NbSiP (P4/nmm) | DFT-PBEsol | bulk modulus B_0 183 GPa
HfAg3 (P63/mmc) | PET-OMat-S (machine-learned potential) | bulk modulus B_0 104 GPa
In5GaAs6 (Cm) | MACE-MPA-0 (machine-learned potential) | bulk modulus B_0 53 GPa
C (Fd-3m) | rVV10 | bulk modulus B_0 425 GPa; vs expt.: bulk modulus = 443 GPa (diamond, 298 K)
Ni4GeSi3 (R3) | PET-OMat-S (machine-learned potential) | bulk modulus B_0 163 GPa
galena (PbS) (Fm-3m), initial structure: rock salt | PET-MAD-S 1.6 (machine-learned potential) | bulk modulus B_0 57 GPa; vs expt.: bulk modulus = 58.6 GPa (galena, single crystal, 298 K, adiabatic)
TiMoN2 (P4/mmm) | PET-OMat-S (machine-learned potential) | bulk modulus B_0 281 GPa
MgO (Fm-3m) | DFT-PBE | bulk modulus B_0 149 GPa; vs expt.: bulk modulus = 160 GPa (NaCl-type cubic, powder, 300 K, synchrotron XRD in diamond-anvil cell)
Ni2CuInBi (P3m1) | SevenNet-0 (machine-learned potential) | bulk modulus B_0 73 GPa
Ca6BiSiN2 (Fm-3m) | DFT-PBEsol | bulk modulus B_0 61 GPa
HfZr2Ti3N6 (P3m1) | SevenNet-0 (machine-learned potential) | bulk modulus B_0 268 GPa
rock-salt ScN | vdW-DF2 | bulk modulus B_0 176 GPa; vs expt.: bulk modulus = 221 GPa (powder, synchrotron XRD in a diamond anvil cell to 53.9 GPa)
VGeO4 (Cmmm) | PET-OMat-S (machine-learned potential) | bulk modulus B_0 213 GPa
Cd3PbSe4 (Pm-3m) | PET-OMat-S (machine-learned potential) | bulk modulus B_0 53 GPa
rock-salt TiN (Fm-3m) | AM05 | bulk modulus B_0 303 GPa; vs expt.: bulk modulus = 318 GPa (rock-salt)
Mg2LaPd9 (R-3m) | PET-OMat-S (machine-learned potential) | bulk modulus B_0 118 GPa
SnGeTe2 (P4/mmm) | DFT-PBE | bulk modulus B_0 43 GPa
CoAl (Pm-3m), with the lattice vectors of IrAl | DFT-PBEsol | bulk modulus B_0 83 GPa; vs expt.: unstrained CoAl (CsCl type, Pm-3m): bulk modulus = 162 GPa
VTi2NbSi8 (Amm2) | PET-OMAD-S (machine-learned potential) | bulk modulus B_0 144 GPa
Ga2PSb (P-4m2), with the lattice vectors of In2PSb | SevenNet-l3i5 (machine-learned potential) | bulk modulus B_0 10 GPa
wurtzite InSb (P63mc) | DFT (LDA) | bulk modulus B_0 46 GPa; vs expt.: InSb (phase not stated): bulk modulus = 46.9 GPa (298 K, cubic, from single-crystal elastic constants)
NbW2MoS8 (P-6m2) | GFN1-xTB (tight binding) (remark: doubtful: it relaxed to a cell whose proportions differ from the given one's by over 8%) | bulk modulus B_0 58 GPa
Hg2Zn2S3Se (P3m1) | DFT-PBEsol | bulk modulus B_0 62 GPa
InScAl2N4 (P-42m) | DFT-PBEsol | bulk modulus B_0 168 GPa
Cr4CN3 (Pm-3m), at 7.5 GPa | DFT-PBEsol | bulk modulus B_0 333 GPa
rutile NiF2 | DFT-PBEsol | bulk modulus B_0 127 GPa; vs expt.: bulk modulus = 119.7 GPa (single crystal, Voigt-Reuss-Hill average of measured single-crystal constants)
Sr4SiIBr3 (P-43m) | PET-OMat-S (machine-learned potential) | bulk modulus B_0 21 GPa
In2Al2P3As (Pm) | DFT-PBEsol | bulk modulus B_0 72 GPa
Mn2FeSb (F-43m) | DFT-PBEsol (remark: doubtful) | bulk modulus B_0 192 GPa
RuCoNi (P3m1) | PET-OMat-S (machine-learned potential) | bulk modulus B_0 202 GPa
C15 MgZn2 (Fd-3m) | PET-OMAD-S (machine-learned potential) | bulk modulus B_0 67 GPa; vs expt.: MgZn2 (P63/mmc): bulk modulus = 60.2 GPa (single crystal, Hill average of measured single-crystal elastic constants)
PdNi (P-3m1) | DFT-PBE | bulk modulus B_0 174 GPa